Li (P63/mmc): theory against experiment

Lattice constant a: calculated: PBE+D3(BJ) 2.96 Å | expt.: 3.111 Å (β (A3, hcp), below 78 K); 3.09 Å (hcp, 78 K); 3.103 Å (hcp, 78 K, X-ray diffraction)
Volume: calculated: vdW-DF-C09 20.32 Å³/atom; PBE+D3(BJ) 18.32 Å³/atom; DFT (LDA) 19.12 Å³/atom | expt.: 21.34 Å³/atom (78 K, diffraction)
Lattice constant c: calculated: PBE+D3(BJ) 4.827 Å | expt.: 5.093 Å (78 K, diffraction)
Density: calculated: PBE+D3(BJ) 0.629 g/cm³ | expt.: 0.544 g/cm³ (hcp, 78 K, X-ray diffraction)